Calculated properties

| Crystal | Space group | System | Functional | Remark | Result | measured |
|---|---|---|---|---|---|---|
| AlInN2 | R-3m | - | GGA-PBEsol | - | average volume per atom 10.4 Å³ per atom | - |
| NbPtSe4 | No. 10 | - | r²SCAN+rVV10 | - | average volume per atom 22.7 Å³ per atom | - |
| sphalerite-type CdSe | - | under 4 GPa | GGA-PBEsol | - | computed band gap 0.57 eV | CdSe (sphalerite, F-43m) at ambient pressure: band gap = 1.7 eV (300 K, direct) |
| rhombohedral BaTiO3 | No. 160 | -1.5% [0001] uniaxial strain | r²SCAN | - | frequency of the lowest Γ-point optical mode (negative values denote imaginary frequencies) 170.0 cm⁻¹; average electronic part of the relative permittivity 5.377; isotropically averaged refractive index n(λ → ∞) 2.319; optical birefringence (extraordinary minus ordinary) -0.102 | unstrained BaTiO3 (P4mm): electronic permittivity = 5.4, refractive index = 2.49 (at 514 nm); unstrained BaTiO3 (tetragonal, P4mm): size of the birefringence = 0.073 (single crystal, 293 K, average of four crystals, optically negative) |
| InCrO3 | Pna21 | +2.4% biaxial strain in the (100) plane | GGA-PBE | - | unit-cell parameter a 5.316 Å; unit-cell edge length b 5.414 Å; unit cell dimension c 7.802 Å; calculated density 6.354 g/cm^3; average nearest-neighbor distance ⟨dNN⟩ 2.040 Å; shortest In–X distance (X in the first shell) 2.159 Å | - |
| Ga2PAs | No. 156 | - | GGA-PBE | without LO-TO splitting | highest-frequency Γ mode without LO–TO splitting 336 cm⁻¹ | - |
| ScY2AlO6 | No. 146 | - | LDA | doubtful | hole effective mass (harmonic mean over directions) 1.970 m0 | - |
| chalcopyrite ZnSnSb2 | - | +1.6% [001] uniaxial strain | GGA-PBEsol | - | average volume per atom 31.2 Å³ per atom | - |
| In3Au5O4 | No. 12 | - | GGA-PBE | - | mean density of states in a window of roughly ±0.4 eV centred on EF 0.167 states/eV per atom | - |
| Ni3PbTeO8 | No. 43 | - | r²SCAN | - | magnetization M 0.00 μB/atom | - |
| GeSi2O6 | No. 5 | -2% [100] uniaxial strain | PBE0@PBE | - | computed band gap 7.12 eV | - |
| Li2SiO3 | No. 36 | - | r²SCAN | - | me* 0.56 m0 | - |
| HfNbSi2 | No. 47 | - | LDA | - | mean density of states in a window of roughly ±0.2 eV centred on EF 0.551 states/eV per atom; mean Fermi velocity ⟨vF⟩ 5.258 10⁵ m/s | - |
| SiC4 | No. 160 | biaxially strained by +1% in the (0001) plane | LDA | - | computed band gap 0.98 eV | - |
| W2Se3Te | No. 31 | - | optB88-vdW | - | computed Eg (direct) 0.870 eV | - |
| BiSn | No. 225 | -1% [110] uniaxial strain | GGA-PBE | doubtful: the k-mesh, or the interpolation on it, may be too coarse | mean density of states in a window of roughly ±0.2 eV centred on EF 0.614 states/eV per atom; mean Fermi velocity ⟨vF⟩ 12.62 10⁵ m/s | - |
| Rb4TiPtBr12 | No. 164 | biaxially strained by -0.8% in the (0001) plane | GGA-PBEsol | - | me* 0.73 m0 | - |
| Ge4SnSiN8 | No. 160 | biaxially strained by +1% in the (0001) plane | r²SCAN | - | me* 0.46 m0 | - |
| perovskite-type YRh3B | Pm-3m | - | GGA-PBE | - | average volume per atom 14.8 Å³ per atom | volume = 14.44 Å³/atom (diffraction) |
| Si3Se2O4 | No. 5 | - | WC | - | me* 0.57 m0 | - |
| Hf4AgZnAl6 | No. 12 | applied [010]–[100] shear of +3% | GGA-PBEsol | - | average nearest-neighbor distance ⟨dNN⟩ 2.733 Å; shortest Hf–X distance (X in the first shell) 3.018 Å; distance from Hf to its farthest first-shell neighbor 3.294 Å | - |
| TaVO4 | No. 65 | using the TaNbO4 cell parameters | r²SCAN+rVV10 | - | mean density of states in a window of roughly ±0.2 eV centred on EF 0.249 states/eV per atom; spin polarization around the Fermi energy 96.16 %; max. atomic spin moment ms 1.839 μB | - |
| GeSnO3 | No. 38 | - | PET-OMat-S (machine-learned potential) | - | frequency of the lowest Γ-point optical mode (negative values denote imaginary frequencies) -218.8 cm⁻¹ | - |
| SbNbO4 | Pna21 | - | HSE06@PBE | - | computed band gap 4.07 eV | band gap = 3.1 eV (powder) |